When the (010) surface of VNb2TaO8 (space group Imm2) (3.4 Å film) is calculated with DFT (r2SCAN) (remark: not the ground state), the maximum local spin moment is 2.159 μB.
We ran DFT-PBEsol on a V$_\text{Mo}^{0}$ center in potassium iron molybdenum oxide KFeMo$_2$O$_8$ (space group P$\bar{3}$) (36 atoms per supercell) and found that its maximum local spin moment is 3.793 μB.
We ran WC on the sodium strontium copper fluoride NaSrCuF$_6$ (space group P312) and found that its maximum local spin moment is 1.114 μB.
When CrCa$_2$PO$_7$ (space group Cm) is calculated with DFT (r2SCAN), the maximum local spin moment is 0.807 μB.
When the yttrium iron fluoride YFeF$_6$ (space group C2/m) is calculated with r2SCAN+rVV10, the maximum local spin moment is 4.162 μB.
When a Mo$_\text{Si}$ center in sinoite (disilicon dinitride oxide) (1 out of 24) is calculated with DFT-PBEsol (remark: doubtful: two programs disagree under PBEsol), the maximum local spin moment is 0.984 μB.
We ran hybrid DFT (HSE06) on a V$_\text{Cr}^{0}$ center (site 4 of 4) in potassium chromium sulfide KCr$_3$S$_5$ (space group C2/m) (36 atoms per supercell) (remark: not the ground state; doubtful: a reported test of magnetic order or of stability may not show what is said of it) and found that its maximum local spin moment is 2.983 μB.
We ran PBEsol+U+SOC on NdTeCl (space group P4/nmm) and found that its maximum local spin moment is 2.834 μB and its maximum on-site orbital magnetic moment (absolute value) is 1.855 μB.
When Re substituting for S in beta-GaS (space group P63/mmc) (1 in 16) is calculated with r2SCAN+rVV10 (remark: doubtful), the maximum local spin moment is 2.337 μB.
We ran HISS on a (10$\bar{1}$0) surface slab of cesium vanadium molybdenum oxide CsVMo$_2$O$_8$ (approximately 15 Å thick, with W on the outermost Mo sites) and found that its maximum local spin moment is 1.570 μB.
When Cu3Mo2O9 (space group P-1) is calculated with EV93 (remark: doubtful: the moment doesn't fit the electron count, so bands are partly filled on this k-mesh), the maximum local spin moment is 0.559 μB. Measurements on Cu3Mo2O9 (monoclinic P2_1/m, P21/m) find an ordered moment of 0.74 μB (for Cu, 1.6 K, neutron powder diffraction).
When Ba2RuInO6 (space group Fm-3m) is calculated with r2SCAN+D3(BJ) (remark: not the ground state), the maximum local spin moment is 1.759 μB.
When an atomically thin sheet of copper trifluoride (CuF$_3$) is calculated with r2SCAN+D3(BJ)-ATM, the maximum local spin moment is 1.205 μB.
When the (010) monoclinic terbium orthoniobate surface (thickness t = 11.0 Å) is calculated with DFT-PBEsol, the maximum local spin moment is 5.882 μB.
We ran r2SCAN+rVV10 on the vanadium cadmium chloride V$_2$CdCl$_6$ (space group C2/m) (remark: not the ground state) and found that its maximum local spin moment is 2.619 μB.
We ran DFT (LDA) on a V$_\text{Mo}^{0}$ center (next to 5 S and 1 Te) in a sheet of Mo$_3$S$_5$Te (27 atoms per supercell) and found that its maximum local spin moment is 0.001 μB.
When vanadium substituting for copper in copper(I) tetracyanoborate (CuBC$_4$N$_4$) (space group P$\bar{4}$3m) (1 out of 4) is calculated with DFT-PBEsol (remark: doubtful: two programs disagree under PBEsol), the maximum local spin moment is 2.006 μB.
We ran DFT-PBEsol on a V$_\text{Al}^{0}$ center (site 1 of 2) in Al$_4$GeSiO$_{10}$ (space group Amm2) (48 atoms per supercell) and found that its maximum local spin moment is 0.428 μB.
We ran hybrid DFT (HSE06) on the (10$\bar{1}$0) face of rubidium lithium chromium iodide Rb$_2$LiCrI$_6$ (space group P$\bar{3}$m1) (thickness t = 13.6 Å) and found that its maximum local spin moment is 3.285 μB.
When the (001) face of chromium tin sulfide Cr$_4$SnS$_8$ (space group F$\bar{4}$3m) (thickness t = 5.0 Å) is calculated with DFT (r2SCAN), the maximum local spin moment is 2.897 μB.
When the lanthanum molybdenum oxide La$_2$MoO$_5$ (space group I4/m) is calculated with r2SCAN+rVV10, the maximum local spin moment is 0.379 μB.
We ran DFT (r2SCAN) on an atomically thin sheet of ruthenium triiodide (RuI$_3$) and found that its maximum local spin moment is 0.690 μB.
When the (110) VGeO$_4$ surface (space group I4$_1$md) (thickness t = 8.9 Å) is calculated with LDA+U, the maximum local spin moment is 1.046 μB.
When Ga$_2$MnSbO$_8$ (space group Cmmm) is calculated with HISS, the maximum local spin moment is 2.726 μB.